In experiments on unstrained GaN (P63mc), the highest zone-centre phonon is 692 cm⁻¹ (300 K, inelastic x-ray scattering).
Q: What does PET-OMat-S (machine-learned potential) give for wurtzite GaN (P6₃mc, No. 186) (uniaxial [11̄00] strain of +2%, laterally clamped) (remark: without LO-TO splitting)?
A: The ω_max(Γ) is 656 cm⁻¹.

Q: What does MACE-MPA-0 (machine-learned potential) give for tetragonal Y₂ScAlO₆ (I4/m, No. 87) (remark: without LO-TO splitting)?
A: The ω_max(Γ) is 753 cm⁻¹.

Task: estimate the DFT (PBE) result for tetragonal ordered Sn₀.₂₅Ge₀.₇₅ (P4̄m2, No. 115) (+1% biaxial strain parallel to (100)) (remark: without LO-TO splitting).
Answer: ω_max(Γ) 238 cm⁻¹

Q: What does PET-OMat-S (machine-learned potential) give for Sr2CaMoO6 (Fm-3m) (at 4.5 GPa) (remark: without LO-TO splitting)?
A: The ω_max(Γ) is 838 cm⁻¹.

Task: estimate the r2SCAN meta-GGA result for cubic NiSi₂ (Fm3̄m, No. 225) (under 4.5 GPa) (remark: without LO-TO splitting).
Answer: ω_max(Γ) 350 cm⁻¹

Task: estimate the PBE+D3(BJ) result for 1T-TiSe2 (P-3m1) (-0.5% biaxial strain in the (0001) plane) (remark: without LO-TO splitting).
Answer: ω_max(Γ) 316 cm⁻¹

Task: estimate the DFT (PBEsol) result for trigonal CdHgZnS₃ (P3m1, No. 156) (-2.4% biaxial strain parallel to (0001)) (remark: without LO-TO splitting).
Answer: ω_max(Γ) 334 cm⁻¹

Q: What does DFT (PBE) give for a two-dimensional crystal of MnBr₂ (in-plane strain: +1.5%, biaxial) (remark: without LO-TO splitting)?
A: The ω_max(Γ) is 211 cm⁻¹.

Q: What does MACE-MPA-0+D3(BJ) (machine-learned potential) give for GaAl2B2As5 (Imm2) (-3% uniaxial strain along [100], other dimensions held) (remark: without LO-TO splitting)?
A: The ω_max(Γ) is 476 cm⁻¹.

Task: estimate the DFT (PBE) result for NbWCO (P3m1) (remark: without LO-TO splitting).
Answer: ω_max(Γ) 751 cm⁻¹

Q: What does DFT-LDA give for tetragonal ordered PbS₀.₅Se₀.₅ (P4/nmm, No. 129) (remark: without LO-TO splitting)?
A: The ω_max(Γ) is 188 cm⁻¹.

Q: What does MACE-MPA-0 (machine-learned potential) give for tetragonal Ti₇Cu₃Al₄ (P4mm, No. 99) (remark: without LO-TO splitting)?
A: The ω_max(Γ) is 306 cm⁻¹.

Task: estimate the MACE-MPA-0+D3(BJ) (machine-learned potential) result for rhombohedral AlBiO₃ (R3̄, No. 148) (+1.2% biaxial strain parallel to (0001)) (remark: without LO-TO splitting).
Answer: ω_max(Γ) 658 cm⁻¹

Task: estimate the MACE-MPA-0 (machine-learned potential) result for tetragonal AuIn (P4/mmm, No. 123) (uniaxial [001] strain of +3%, laterally clamped) (remark: without LO-TO splitting).
Answer: ω_max(Γ) 72 cm⁻¹

Experiment gives HgS (P3221) a highest zone-centre phonon of 342 cm⁻¹ (Raman and infrared spectroscopy).
Q: What does PBE+D3(BJ) give for cinnabar (HgS) (remark: without LO-TO splitting)?
A: The ω_max(Γ) is 322 cm⁻¹.

Q: What does SevenNet-0+D3(BJ) (machine-learned potential) give for monoclinic SrLa₂ZrO₆ (P2₁/c, No. 14) (remark: without LO-TO splitting)?
A: The ω_max(Γ) is 641 cm⁻¹.

Experimentally, unstrained Mg2TiO4 (alloy, Fd-3m) has a highest zone-centre phonon of 728 cm⁻¹ (Raman spectroscopy).
Q: What does PBEsol+D3(BJ) give for Mg2TiO4 (Fd-3m) (on the lattice of Mg2SiO4) (remark: without LO-TO splitting)?
A: The ω_max(Γ) is 878 cm⁻¹.

Experimentally, BN (hexagonal, P63/mmc) has a highest zone-centre phonon of 1370 cm⁻¹ (Lorentz oscillator parameters from literature infrared data).
Task: estimate the DFT (PBE) result for w-BN (P6₃mc, No. 186) (remark: without LO-TO splitting).
Answer: ω_max(Γ) 1111 cm⁻¹

Task: estimate the optB88-vdW result for ZnIn5 (R32) (remark: without LO-TO splitting).
Answer: ω_max(Γ) 114 cm⁻¹

Q: What does SevenNet-0 (machine-learned potential) give for CrRuCN (R3m) (remark: doubtful: it relaxed to a cell whose proportions differ from the given one's by over 8%; without LO-TO splitting)?
A: The ω_max(Γ) is 761 cm⁻¹.

Q: What does PET-OMat-S+D3(BJ) (machine-learned potential) give for hexagonal ordered InSe₀.₅S₀.₅ (P6̄m2, No. 187) (remark: without LO-TO splitting)?
A: The ω_max(Γ) is 271 cm⁻¹.

Task: estimate the PET-OMat-S (machine-learned potential) result for cubic RuSi₂ (Fm3̄m, No. 225) (remark: without LO-TO splitting).
Answer: ω_max(Γ) 290 cm⁻¹

Q: What does Stillinger-Weber (force field) give for trigonal ZnHgSTe (P3m1, No. 156) (remark: without LO-TO splitting)?
A: The ω_max(Γ) is 400 cm⁻¹.

Task: estimate the PET-MAD-S 1.6 (machine-learned potential) result for orthorhombic ZrTi₂Cd₂Sn₂ (Fmmm, No. 69) (remark: without LO-TO splitting).
Answer: ω_max(Γ) 271 cm⁻¹